First-principles data

[DFT-LDA] RbYIn2Cl6 [R3], S substituting for Cl (site 2 of 2), 1 in 24: computed widest gap near the Fermi level = 2.015 eV, computed gap between filled and empty levels = 0.052 eV
[HSE06 hybrid DFT] Cu2CdSiSe2Te2 [Fmm2], Ag substituting for Cu, 25% Ag: computed widest gap near the Fermi level = 1.082 eV, computed gap between filled and empty levels = 1.082 eV
[DD-RSH-CAM] In2GeSiO7 [Cm], Sc substituting for In, 1 in 6: computed widest gap near the Fermi level = 6.409 eV, computed gap between filled and empty levels = 6.409 eV
[GGA-PBEsol] Cd3Zn3SSe5 [P1], neutral S interstitial, 24-atom cell: computed widest gap near the Fermi level = 0.555 eV, computed gap between filled and empty levels = 0.555 eV
[HSE06 hybrid DFT] AlNbO4 (aluminium niobate) [P2_12_12, #18], neutral Vac_O (next to 1 Al and 2 Nb), 24-atom cell: computed widest gap near the Fermi level = 2.570 eV, computed gap between filled and empty levels = 1.085 eV
[HSE06 hybrid DFT] Ga3AlAs4 [P3m1, #156]: computed widest gap near the Fermi level = 1.460 eV, computed gap between filled and empty levels = 1.460 eV [experiment: Ga0.75Al0.25As (alloy, F-43m): band gap 1.81 eV (film, 300 K, direct, reflectivity)]
[HLE16] CdSn3O4 [P2_1/m, #11], neutral Sn_Cd, 32-atom cell: computed widest gap near the Fermi level = 0.667 eV, computed gap between filled and empty levels = 0.667 eV
[DD-RSH-CAM] α-silver gallate, W_Ga, 1 in 7 (remark: doubtful: the moment doesn't fit the electron count, so bands are partly filled on this k-mesh): computed widest gap near the Fermi level = 2.074 eV, computed gap between filled and empty levels = 0.000 eV, net spin moment of the cell = 2.75 μB, largest spin moment on one atom = 2.048 μB [experiment: undoped AgGaO2 (R-3m): optical gap 2.38 eV (optical onset)]
[HSE06 hybrid DFT] Mg2Pb4S5Se [Pmm2, #25], neutral Pb_Mg (next to 4 S and 2 Se), 24-atom cell: computed widest gap near the Fermi level = 0.865 eV, computed gap between filled and empty levels = 0.865 eV
[HSE06 hybrid DFT] CsCr5S8 [C2/m, #12], Cl_S (site 1 of 4), 1 in 16 (remark: not the ground state): computed widest gap near the Fermi level = 1.115 eV, computed gap between filled and empty levels = 0.141 eV, net spin moment of the cell = 31 μB, largest spin moment on one atom = 3.325 μB
[optB88-vdW] Rb2ZrClBr5 [I4mm, #107], Se_Cl, 1 in 4 (remark: doubtful: the cell's symmetry or starting geometry may have kept it from a lower structure): computed widest gap near the Fermi level = 1.957 eV, computed gap between filled and empty levels = 0.000 eV
[DD-RSH-CAM] MgCd2ZnO4 [P2/m]: computed widest gap near the Fermi level = 2.969 eV, computed gap between filled and empty levels = 2.969 eV
[GW (G0W0 from HSE06)] Ga8As7Sb [Pm], neutral As-on-Ga antisite (site 4 of 8), 32-atom cell (remark: doubtful: the step to a band edge, which was taken from another method's bands, may not hold here): computed widest gap near the Fermi level = 0.859 eV, computed gap between filled and empty levels = 0.859 eV
[rVV10] InGa2AlP4 [P3m1, #156]: computed widest gap near the Fermi level = 0.992 eV, computed gap between filled and empty levels = 0.992 eV
[HSE06 hybrid DFT] MgV2O2F6 [C2, #5], neutral F_i, 33-atom cell (remark: doubtful): computed widest gap near the Fermi level = 0.851 eV
[B3LYP] Hf2Se3Te [P2/m, #10], neutral Te_Se (site 3 of 3), 24-atom cell: computed widest gap near the Fermi level = 0.485 eV, computed gap between filled and empty levels = 0.485 eV
[r2SCAN0] Bi3Sb3Se2Te7 [P3m1, #156]: computed widest gap near the Fermi level = 1.205 eV, computed gap between filled and empty levels = 1.205 eV
[HSE06 hybrid DFT] CuZn3InS5 [P1], Mg substituting for Zn (site 6 of 6), 1 in 12: computed widest gap near the Fermi level = 2.217 eV, computed gap between filled and empty levels = 2.217 eV
[HSE06 hybrid DFT] BaCu2O2 [I4_1/amd, #141], Sr_Ba, 1 in 6: computed widest gap near the Fermi level = 2.674 eV, computed gap between filled and empty levels = 2.674 eV
[N12] RbSrSb [P4/nmm, #129], Bi_Sb, 1 in 8: computed widest gap near the Fermi level = 0.920 eV, computed gap between filled and empty levels = 0.920 eV
[r2SCAN+SOC] rock-salt magnesium selenide: computed widest gap near the Fermi level = 2.312 eV, computed gap between filled and empty levels = 2.312 eV [experiment: MgSe (zincblende, F-43m): band gap 4.0 eV]
[rev-vdW-DF2] Cu2HfBr6 [R-3]: computed widest gap near the Fermi level = 1.509 eV, computed gap between filled and empty levels = 1.509 eV
[GW (G0W0 from r2SCAN)] Zn3STe2 [P6_3mc, #186], Se_S, 1 in 8: computed widest gap near the Fermi level = 1.547 eV, computed gap between filled and empty levels = 1.547 eV
[r2SCAN meta-GGA] Ba2In2O5 (barium indium oxide) [Pmm2, #25], neutral Vac_O (site 4 of 4), 36-atom cell: computed widest gap near the Fermi level = 1.808 eV, computed gap between filled and empty levels = 1.808 eV [experiment: Ba2In2O5 (Ima2): optical gap 2.94 eV (at an unstated temperature, by diffuse reflectance spectroscopy, on a polycrystal)]
[HSE06+D3(BJ)] In4Ga4SSe7 [P1, #1]: computed widest gap near the Fermi level = 1.422 eV, computed gap between filled and empty levels = 1.422 eV
[GGA-PBEsol] H2CuSeO5 [P-1, #2], neutral Vac_O (site 5 of 5), 36-atom cell (remark: doubtful): computed widest gap near the Fermi level = 1.295 eV, computed gap between filled and empty levels = 0.232 eV
[GGA-PBEsol] Cd6S4SeTe [R3]: computed widest gap near the Fermi level = 0.690 eV, computed gap between filled and empty levels = 0.690 eV
[r2SCAN meta-GGA] HfSn3S7Se [Cm, #8]: computed widest gap near the Fermi level = 0.413 eV, computed gap between filled and empty levels = 0.413 eV
[r2SCAN meta-GGA] Cu3PS4 (copper(I) tetrathiophosphate) [Pmn2_1, #31], Bi_S (site 2 of 3), 1 in 16: computed widest gap near the Fermi level = 0.426 eV, computed gap between filled and empty levels = 0.000 eV
[B1WC] NaBe4As3 [R-3m]: computed widest gap near the Fermi level = 1.379 eV, computed gap between filled and empty levels = 1.379 eV
[DD-r2SCANH] InGa2As3 [P-4m2, #115], neutral In_Ga (site 2 of 3), 24-atom cell: computed widest gap near the Fermi level = 0.843 eV, computed gap between filled and empty levels = 0.843 eV
[HISS] CoB2O4 (cobalt metaborate) [C2/c, #15] (remark: not the ground state; doubtful): computed widest gap near the Fermi level = 4.797 eV